Computed values

Crystal & Space group & System & Method & Average volume per atom [Å³/atom] & experiment \\
\hline
intermetallic CuAl5 & P-3m1, no. 164 & - & optB86b-vdW & 15.6 & - \\
BVO4 & Cmmm, no. 65 & - & DFT (PBEsol) & 8.1 & - \\
Ga2PN & P-4m2, no. 115 & P = 2 GPa & PET-MAD-S 1.6 (machine-learned potential) & 15.2 & - \\
strontium titanium molybdenum oxide (Sr2TiMoO6) & I4/m, no. 87 & - & vdW-DF2 & 13.2 & - \\
W3MoSe8 & P-6m2 & - & GFN1-xTB (tight binding) & 19.0 & - \\
intermetallic V3Ru & Fm-3m, no. 225 & - & SevenNet-0 (machine-learned potential) & 13.4 & - \\
Fe3Zn & Pm-3m & - & DFT (LDA) & 10.9 & - \\
titanium germanide (Ti5Ge3) & P6_3/mcm, no. 193 & biaxially strained by -1% in the (0001) plane & DFT (PBEsol) & 15.4 & unstrained Ti5Ge3 (P63/mcm): volume 16.06 Å³/atom (diffraction) \\
intermetallic WRu & P4/mmm, no. 123 & - & DFT (PBEsol) & 14.5 & - \\
SnGeSi & P3m1, no. 156 & - & DFT (r2SCAN) & 25.7 & - \\
TiNb2CN2 & P3m1, no. 156 & uniaxial strain ∥ [11-20]: +1.2% & DFT (r2SCAN) & 10.6 & - \\
In3GaAs2Sb2 & P-4m2 & +1.5% biaxial strain in the (001) plane & DFT (PBE) & 31.8 & - \\